Simulation summary

BaZrGeO5 (space group C2/c) by hybrid DFT (HSE06) => calculated smallest direct gap 5.349 eV, median energy of the optical transitions 11.12 eV
zirconium titanium oxide Zr3TiO8 (space group #215) by DFT (r2SCAN) => calculated smallest direct gap 3.893 eV
Lu6TeO12 (space group #148), using the Bi6TeO12 cell parameters by DD-RSH-CAM => calculated smallest direct gap 5.364 eV
potassium indium chloride KInCl3 (space group #148) by N12 => calculated smallest direct gap 2.705 eV
NaN3 (sodium azide) (space group #166) by HSEsol => calculated smallest direct gap 5.725 eV, hole mass (harmonic mean over directions) 2.058 m_e
LiAg2TaSe4 (space group I-4), -3% uniaxial strain along [100] by hybrid DFT (HSE06) => calculated smallest direct gap 2.493 eV, energy relative to the unstrained cell 1.905 meV/atom, uniaxial stress, positive in tension -0.723 GPa
indium aluminum nitride In4Al3N7 (space group #160) by DFT (PBEsol) => calculated smallest direct gap 1.265 eV
Rb2SnH5F (space group I4mm), +0.75% uniaxial strain along [100] by DD-r2SCANH => calculated smallest direct gap 4.746 eV, median energy of the optical transitions 10.42 eV
LiLa2TaO6 (space group P21/c), at 12 GPa by hybrid DFT (HSE06) => calculated smallest direct gap 5.653 eV
rhombohedral BiAlO3 (space group R3c), +1% biaxial strain in the (10-10) plane by evGW0@PBEsol => calculated smallest direct gap 4.030 eV
Hf2GeSiO8 (space group #115), +1.5% biaxial strain parallel to (001) by DFT (PBEsol) => calculated smallest direct gap 3.157 eV
strontium gallium tantalum sulfide SrGaTaS5 (space group #15) by hybrid DFT (HSE06) => calculated smallest direct gap 0.840 eV
C13H12Cl2N2OZn (space group P-1), at 2 GPa by revPBE0 => calculated smallest direct gap 3.746 eV
C10H8I2N2Pt (space group C2/c), at 2 GPa by TM => calculated smallest direct gap 1.605 eV
CdTiO3 (cadmium titanium oxide) (space group #33), -2.25% biaxial strain parallel to (010) by hybrid DFT (HSE06) => calculated smallest direct gap 3.760 eV [lab value: unstrained CdTiO3 (Pnma): band gap 2.8 eV (powder, diffuse reflectance)]
potassium cadmium hydride K2CdH4 (space group #139) by HSE06@PBE => calculated smallest direct gap 3.772 eV
calcium strontium titanium oxide CaSrTi2O6 (space group #121), at a pressure of 4 GPa by GW (G0W0 from PBEsol) => calculated smallest direct gap 3.981 eV
BaSF (space group #12) by GLLB-SC => calculated smallest direct gap 4.475 eV [lab value: band gap 2.7 eV (optical reflectance)]
β-indium monoselenide (space group #194), -1% biaxial strain parallel to (0001) by rev-vdW-DF2 => calculated smallest direct gap 0.398 eV [lab value: unstrained InSe (P63/mmc): band gap 1.28 eV]
ScGa2AlN4 (space group Pmm2) by PBE0 => calculated smallest direct gap 4.724 eV, median energy of the optical transitions 8.861 eV
Cs2SiH6 (space group #225) by MS2 => calculated smallest direct gap 3.389 eV
Ba2In2O5 (barium indate) (space group #46), uniaxial [010] strain of -2% by r2SCAN+D3(BJ) => calculated smallest direct gap 1.351 eV [lab value: Ba2In2O5 (Ima2): optical gap 2.94 eV (at an unstated temperature, by diffuse reflectance spectroscopy, on a polycrystal)]
NbSeSH (space group #160) by DD-r2SCANH => calculated smallest direct gap 2.837 eV
CaZnPH (space group #166) by MS-B86bl => calculated smallest direct gap 2.440 eV